crystal  symmetry  case  theory  remark  maximum zone-center phonon frequency (no LO-TO splitting) [cm⁻¹]  experimental value
ordered TlIn$_{0.5}$Ga$_{0.5}$Se$_{2}$  I-42m  uniaxially strained by +4.5% along [001]  DFT-PBE  without LO-TO splitting  228  -
InSc$_{2}$N$_{3}$  Immm  under 2 GPa pressure  PET-MAD-S 1.6 (machine-learned potential)  without LO-TO splitting  563  -
ordered PbZr$_{0.5}$Hf$_{0.5}$O$_{3}$  P4mm  -  vdW-DF-C09  without LO-TO splitting  799  -
3R-molybdenum disulphide  R3m  uniaxially strained by +2.4% along [11-20]  PBE+D3(BJ)  without LO-TO splitting  459  unstrained MoS2 (P63/mmc): highest zone-centre phonon = 470 cm⁻¹ (300 K, infrared reflectivity)
ordered In$_{0.5}$Ga$_{0.5}$N  R-3m  -  MACE-MPA-0 (machine-learned potential)  without LO-TO splitting  537  -
Ti2MoCo  P2/m  -  EAM (force field)  without LO-TO splitting  333  -
ordered H$_{2}$Mg$_{0.5}$Zn$_{0.5}$O$_{2}$  C2/m  -  PET-OMat-S+D3(BJ) (machine-learned potential)  without LO-TO splitting  3744  -
full-Heusler SnFeCo$_{2}$  -  -  PET-OMat-S (machine-learned potential)  without LO-TO splitting  222  -
KLiTaNbO6  R3  -  SevenNet-l3i5+D3(BJ) (machine-learned potential)  without LO-TO splitting  770  -
SrGaGeH  P3m1  -  PET-OMat-S+D3(BJ) (machine-learned potential)  without LO-TO splitting  1157  -
Nb2Mo2S3Se5  P3m1  -  GFN1-xTB (tight binding)  without LO-TO splitting  356  -
Sc$_{2}$YLaO$_{6}$  R32  -  MACE-MPA-0 (machine-learned potential)  without LO-TO splitting  664  -
trigonal tellurium  -  +1.5% biaxial strain parallel to (10-10), zero out-of-plane strain  DFT-PBE  without LO-TO splitting  130  unstrained Te (P3221): highest zone-centre phonon = 142 cm⁻¹ (Raman)
SnSiO4  F-43m  -  rigid-ion Morse (force field)  without LO-TO splitting  1030  -
BiAuO$_{2}$  P4mm  -  MACE-MPA-0 (machine-learned potential)  doubtful: it relaxed to a cell whose proportions differ from the given one's by over 8%; without LO-TO splitting  417  -
H$_{2}$CdO$_{2}$  -  2D sheet, under an in-plane biaxial strain of -2%  DFT-PBEsol  without LO-TO splitting  3780  -